Calculated properties

Crystal & Symmetry & Case & Functional & Remark & Theoretical energy gap [eV] & experiment \\
\hline
Be(CN)2 & P-43m & - & HSE06 hybrid DFT & - & 7.8 & - \\
RbInH & R-3m & - & HSE06 hybrid DFT & - & 0.0 & - \\
MgTlBi & Cmcm & - & HSE06 hybrid DFT & - & 0.0 & - \\
Lu$_2$Cd$_3$S$_6$ & C2/m & - & HSE06 with spin-orbit coupling & - & 3.2 & - \\
Ba$_3$InS$_4$Cl & I4/mcm & - & DFT (PBE) & - & 2.8 & - \\
Cs$_3$Er$_2$Sb$_3$ & Cmcm & - & DD-r2SCANH & 4f levels left out & 1.6 & - \\
Sr$_2$MnSnO$_6$ & R-3 & - & HSE06 hybrid DFT & - & 2.6 & - \\
CoNi$_2$H$_2$ & P-3m1 & - & r2SCAN meta-GGA & - & 0.0 & - \\
FePd$_2$O$_6$ & P3 & - & r2SCAN+U & - & 0.0 & - \\
RbNaTa2O6 & Fm-3m & start: r²SCAN & GW (G0W0@r2SCAN) & - & 3.9 & - \\
Tl$_2$CuFeF$_6$ & Fm-3m & - & r2SCAN+rVV10 & - & 0.1 & - \\
WMoO$_6$ & R3 & - & GW (G0W0@r2SCAN) & - & 3.8 & - \\
FeRe$_3$O$_{12}$ & I2$_1$3 & - & r2SCAN+U & - & 3.0 & - \\
KSc(SO$_4$)$_2$ & C2/m & - & PBE0 & - & 7.3 & - \\
(SeOCl$_2$)(BrCl)$_2$ & P1 & - & HSE06 hybrid DFT & - & 3.3 & - \\
SmSI & R-3m & - & HSE06 hybrid DFT & 4f levels left out & 3.2 & - \\
Mn$_4$SnSe$_2$ & I4/mmm & - & HSE06 hybrid DFT & - & 1.2 & - \\
GdPd$_2$Ga$_3$ & P6/mmm & - & r2SCAN meta-GGA & - & 0.0 & - \\
TlLu$_2$Cl$_7$ & R3 & - & HSE06 hybrid DFT & - & 5.6 & - \\
LiGaSiO4 & I212121 & - & r2SCAN meta-GGA & - & 4.6 & - \\
RbRuBr$_3$ & Pm-3m & - & r2SCAN+rVV10 & - & 0.0 & - \\
Rb$_4$Sn$_3$I$_{12}$ & R-3 & - & HSE06 hybrid DFT & - & 0.0 & - \\
lithium carbonate & Cmc2$_1$ & - & r2SCAN0 & - & 8.9 & Li2CO3 (C2/c): optical gap 7.5 eV (roughly, between 7.1 and 7.6 eV by the onset's assumed shape, at 295 K, by reflection electron energy loss spectroscopy) \\
potassium iodide & I4$_1$/amd & - & DFT (PBE) & - & 3.1 & KI (Fm-3m): band gap 6.17 eV \\
CsSiF$_5$ & Cmc2$_1$ & - & DFT (PBE) & - & 6.5 & - \\
Cs$_2$CaMgF$_6$ & Fm-3m & - & DD-r2SCANH with spin-orbit coupling & - & 12.5 & - \\
lithium orthoborate & P2/c & - & HSE06 hybrid DFT & - & 7.0 & - \\
Tl$_2$Ag$_2$ICl$_3$ & Fmm2 & - & HSE06 hybrid DFT & - & 2.4 & - \\
BiCl3 & R-3 & - & HSE06+D3 & - & 4.0 & - \\
cubic K2PtBr6 & Fm-3m & - & DD-r2SCANH with spin-orbit coupling & - & 2.8 & - \\
Ba$_2$Mn$_4$GeP$_3$ & P4/mmm & - & r2SCAN meta-GGA & - & 0.0 & - \\
LuTaO4 & P2/c & - & r2SCAN meta-GGA & - & 4.5 & - \\